Computed values

Calculations on BaSr4O5 (C2/m, No. 12) with r²SCAN+rVV10 yield a crystallographic density D_x of 5.31 g/cc, an energy relative to competing phases of 17 meV atom⁻¹ and a cohesive energy of the solid of 5.41 eV atom⁻¹. With derived from AMSET without the carriers' screening of phonons (r²SCAN's bands fitted to HSE06's, with spin-orbit coupling), and from the phonons' Boltzmann equation (r²SCAN), we obtain for rocksalt barium monotelluride (Fm-3m, No. 225) a p-type zT_max at 600 K with κ_lat extrapolated from 300 K of 0.0784. Calculations on Co8GaGe7 (R3, No. 146) with r²SCAN yield a bulk elastic modulus of 164 GPa. Calculations on the (01-15) surface of Mn3Co4Ge (R-3m) with r²SCAN yield a surface energy per unit area of 2.37 J/m2. Calculations on Al2MoO6 (P42/mnm) with HSE06 yield an atomic volume of 9.5 Å^3/atom. With HSE06+D3, we obtain for Ba2GeP2 (P2_1/c, No. 14) an atomic volume of 28.0 Å^3/atom. Calculations on Dy2MnTcO6 (P2_1/c, No. 14) (temperature: 300) with Boltzmann equation in r²SCAN+U yield a κ_lat anisotropy ratio (max/min) at room temperature from BTE calculations using r2SCAN with a Hubbard U correction of 1.11, a mean fractional phonon linewidth ⟨Γ/ω⟩ at room temperature from r²SCAN+U of 3.5 % and a fraction of the lattice thermal conductivity from wave-like tunneling at room temperature in r2SCAN with a Hubbard U correction of 16.51 %. Calculations on MgHg2CdTe4 (I-42m, No. 121) with r²SCAN yield an atomic volume of 35.0 Å^3/atom. Calculations on Ba2ZnN2 (I4/mmm, No. 139) with r²SCAN yield a κ_L along the highest-κ direction at room temperature (r2SCAN, BTE) of 3.24 W/(m·K). With r²SCAN, we obtain for Mg3Ag6In (P2_1/m, No. 11) a crystallographic density D_x of 7.65 g/cc, an energy relative to competing phases of 15 meV atom⁻¹, a cohesive energy of the solid of 2.62 eV atom⁻¹ and a density of states at the Fermi level of 0.24 per eV per atom. Calculations on Ag2HgSnSe2S2 (C2, No. 5) with r²SCAN yield an atomic volume of 26.3 Å^3/atom. Calculations on Ga4GeSb2Te (I-42m, No. 121) with r²SCAN+rVV10 yield an average sound velocity v_m of 2.75 km/s, a fastest elastic wave speed in any crystal direction of 4.50 km/s, a speed of the slowest acoustic mode in its slowest direction of 2.08 km/s, a polycrystalline specific acoustic impedance ρv_L of 23.3 MRayl and a κ_min (Cahill, 300 K) of 0.54 W/(m·K). With Meep, on r²SCAN with the gap of HSE06, we obtain for chalcopyrite magnesium silicon arsenide an extinction ratio of the wire-grid polariser at a wavelength of 193 nm of 21.4 dB and a wire-grid transmission for the passed polarisation at 193 nm of 33 %. Calculations on Ag3SnTe4 (I-42m) with r²SCAN+rVV10 yield an atomic volume of 32.1 Å^3/atom. With r²SCAN, we obtain for Rb2SiS3 (C2/m, No. 12) a formation enthalpy of -1.31 eV atom⁻¹. Calculations on cubic zirconium oxide sulfide with r²SCAN yield a total magnetic moment per atom of 0.00 μB/atom. Calculations on the (111) surface of Zr2Ir (I4/mcm) with r²SCAN yield a surface energy per unit area of 2.06 J/m2. Calculations on RbMn2Se4 (P2/m, No. 10) with r²SCAN (remark: the magnetic order is undecided) yield a total magnetic moment per atom of 1.00 μB/atom. Calculations on GaAlAsP (R3m, No. 160) with Boltzmann equation in r²SCAN yield a r2SCAN BTE coherent share of κ_lat at room temperature of 0.13 %, a lattice thermal conductivity anisotropy ratio κ_max/κ_min at room temperature (BTE, r2SCAN) of 1.14, a r2SCAN BTE phonon thermal conductivity κ_ph in the direction of poorest heat conduction at room temperature of 45.46 W/(m·K), a mean fractional phonon linewidth ⟨Γ/ω⟩ at room temperature from r²SCAN of 0.5 % and an average κ_L at room temperature (BTE, r2SCAN) of 49.66 W/(m·K). Calculations on ZnAlAsSe (R3m) with r²SCANh yield an atomic volume of 22.7 Å^3/atom. In the lab, YAg (Pm-3m) shows a formation enthalpy of -53.6 kJ/mol, or -0.278 eV/atom. With r²SCAN+rVV10, we obtain for CsCl-type YAg a formation enthalpy of -0.32 eV atom⁻¹. With r²SCAN, we obtain for In8As7P (F-43m) a r2SCAN λ_ep at 0.1 e⁻/atom doping of 0.50, a logarithmic average phonon frequency ω_log at a doping of 0.1 electrons per atom in r2SCAN of 7.5 meV, a r2SCAN-based critical temperature for superconductivity in anisotropic theory under n-type doping of 0.1 electrons per atom of 1.0 K and a superconducting critical temperature T_c with 0.1 added electrons per atom in r2SCAN of 0.9 K. Calculations on Ni2Mn3O8 (Pmn2_1, No. 31) with r²SCAN+U, with HSE06's ε∞ yield a frequency of the highest optical mode at the Γ point (LO–TO splitting included) of 745 cm^-1 and a zero-frequency birefringence of 0.61. Calculations on the (201) surface of CaPdGa (Pnma) with r²SCAN yield a surface energy per unit area of 0.97 J/m2.